First-principles data

According to DFT (r2SCAN), AgC₄InN₂P₂ in Cmm2 (remark: without LO-TO splitting) has a highest phonon wavenumber at q = 0 (without LO–TO splitting) of 2272 cm⁻¹.

At the DFT (PBEsol) level, L21 Co₂GaTa (-1.2% biaxial strain in the (001) plane) (remark: without LO-TO splitting) shows a highest phonon wavenumber at q = 0 (without LO–TO splitting) of 223 cm⁻¹.

At the HISS+SOC level, wurtzite CdS in P63mc (remark: without LO-TO splitting) shows a highest phonon wavenumber at q = 0 (without LO–TO splitting) of 308 cm⁻¹. Experiment gives CdS (F-43m) a highest zone-centre phonon of 246 cm⁻¹ (film, 4.1 nm, 100 K, in situ resonant Raman).

According to SevenNet-l3i5 (machine-learned potential), YCuSn in P63mc (remark: without LO-TO splitting) has a highest phonon wavenumber at q = 0 (without LO–TO splitting) of 172 cm⁻¹.

According to DFT (r2SCAN), SrCa₃Mg₆Ga₂ intermetallic in R3m (remark: without LO-TO splitting) has a highest phonon wavenumber at q = 0 (without LO–TO splitting) of 303 cm⁻¹.

At the DFT (r2SCAN) level, barium selenide (BaSe₃) in P-42₁m (remark: without LO-TO splitting) shows a highest phonon wavenumber at q = 0 (without LO–TO splitting) of 254 cm⁻¹.

At the DFT (PBEsol) level, CGe₃Si₂ in P3m1 (remark: without LO-TO splitting) shows a highest phonon wavenumber at q = 0 (without LO–TO splitting) of 739 cm⁻¹.

At the PET-OMat-S (machine-learned potential) level, ZrNbSi2Sb2 in P4mm (remark: without LO-TO splitting) shows a highest phonon wavenumber at q = 0 (without LO–TO splitting) of 313 cm⁻¹.

At the rVV10 level, L12 GeNi₃ in Pm-3m (-4.5% biaxial strain in the (111) plane) (remark: without LO-TO splitting) shows a highest phonon wavenumber at q = 0 (without LO–TO splitting) of 346 cm⁻¹.

At the r2SCAN+D3(BJ)-ATM level, lanthanum zirconium tantalum oxide (LaZrTaO₆) in P-31c (on the lattice of LaTiTaO6) (remark: without LO-TO splitting) shows a highest phonon wavenumber at q = 0 (without LO–TO splitting) of 789 cm⁻¹.

According to DFT (PBEsol), CaMgAgY intermetallic in F-43m (remark: without LO-TO splitting) has a highest phonon wavenumber at q = 0 (without LO–TO splitting) of 227 cm⁻¹.

At the DFT (PBEsol) level, potassium rubidium fluoride (KRb₂F₃) in I4/mmm (remark: without LO-TO splitting) shows a highest phonon wavenumber at q = 0 (without LO–TO splitting) of 252 cm⁻¹.

According to hybrid DFT (HSE06), GaKS₃SeSi in P1 (remark: without LO-TO splitting) has a highest phonon wavenumber at q = 0 (without LO–TO splitting) of 524 cm⁻¹.

According to DFT (PBEsol), strontium magnesium sulfide (SrMgS₄) in I222 (remark: without LO-TO splitting) has a highest phonon wavenumber at q = 0 (without LO–TO splitting) of 454 cm⁻¹.

According to PET-OMat-S (machine-learned potential), La₂AlCd intermetallic in P4/mmm (on the lattice of La2InCd) (remark: without LO-TO splitting) has a highest phonon wavenumber at q = 0 (without LO–TO splitting) of 186 cm⁻¹.

According to DFT (PBEsol), Al₂B₂GaN₅ in Imm2 (remark: without LO-TO splitting) has a highest phonon wavenumber at q = 0 (without LO–TO splitting) of 983 cm⁻¹.

According to SevenNet-0 (machine-learned potential), tin oxide (SnO₂) in Pnma (on the lattice of PbO2) (remark: without LO-TO splitting) has a highest phonon wavenumber at q = 0 (without LO–TO splitting) of 557 cm⁻¹. Measurements on unstrained SnO2 (rutile, P42/mnm) find a highest zone-centre phonon of 782 cm⁻¹ (single crystal, B2g, Raman active).

According to DFT-LDA, Bi₂GeTe₄ in R-3m (remark: without LO-TO splitting) has a highest phonon wavenumber at q = 0 (without LO–TO splitting) of 153 cm⁻¹. In experiments on it, the highest zone-centre phonon is 152 cm⁻¹ (single crystal, 300 K, Raman scattering).

At the DFT (PBEsol) level, calcium cadmium tungsten oxide (Ca₂CdWO₆) in R3 (remark: without LO-TO splitting) shows a highest phonon wavenumber at q = 0 (without LO–TO splitting) of 788 cm⁻¹.

At the hybrid DFT (HSE06) level, Hf₃Sc₂Zn intermetallic in P4/mmm (remark: without LO-TO splitting) shows a highest phonon wavenumber at q = 0 (without LO–TO splitting) of 181 cm⁻¹.

According to DFT (PBEsol), SSeSnZn in R-3m (remark: without LO-TO splitting) has a highest phonon wavenumber at q = 0 (without LO–TO splitting) of 246 cm⁻¹.

According to HSE12, TiNiRu₅ intermetallic in P4/mmm (remark: without LO-TO splitting) has a highest phonon wavenumber at q = 0 (without LO–TO splitting) of 312 cm⁻¹.

At the PET-OMat-S+D3(BJ) (machine-learned potential) level, BiCdGeP in I2₁2₁2₁ (remark: without LO-TO splitting) shows a highest phonon wavenumber at q = 0 (without LO–TO splitting) of 331 cm⁻¹.

According to PET-OMat-S (machine-learned potential), Al₃As₅BSb in R3m (remark: without LO-TO splitting) has a highest phonon wavenumber at q = 0 (without LO–TO splitting) of 594 cm⁻¹.

At the DFT (PBEsol) level, Pd7Cu in Fm-3m (remark: without LO-TO splitting) shows a highest phonon wavenumber at q = 0 (without LO–TO splitting) of 250 cm⁻¹.

At the DFT (PBEsol) level, Ag₂CuIn intermetallic in Pmmm (remark: without LO-TO splitting) shows a highest phonon wavenumber at q = 0 (without LO–TO splitting) of 176 cm⁻¹.

At the DFT (r2SCAN) level, Hf3ZrBi2P2 in P3m1 (remark: without LO-TO splitting) shows a highest phonon wavenumber at q = 0 (without LO–TO splitting) of 373 cm⁻¹.

According to rVV10, GePbS₆Se₂Zr₂ in Cm (+0.5% biaxial strain in the (100) plane) (remark: without LO-TO splitting) has a highest phonon wavenumber at q = 0 (without LO–TO splitting) of 494 cm⁻¹.

According to SevenNet-l3i5 (machine-learned potential), wurtzite-stannite Cu₂S₄SiZn (remark: without LO-TO splitting) has a highest phonon wavenumber at q = 0 (without LO–TO splitting) of 484 cm⁻¹.

According to MACE-MPA-0 (machine-learned potential), B₃N₂P in Imm2 (+1.2% biaxial strain in the (100) plane) (remark: without LO-TO splitting) has a highest phonon wavenumber at q = 0 (without LO–TO splitting) of 689 cm⁻¹.

According to DFT (r2SCAN), mercury cadmium zinc telluride (HgCd₂Zn₃Te₆) in P3m1 (remark: without LO-TO splitting) has a highest phonon wavenumber at q = 0 (without LO–TO splitting) of 189 cm⁻¹.

At the PET-MAD-S 1.6 (machine-learned potential) level, CaSSe₃Zn₃ in P3m1 (remark: without LO-TO splitting) shows a highest phonon wavenumber at q = 0 (without LO–TO splitting) of 320 cm⁻¹.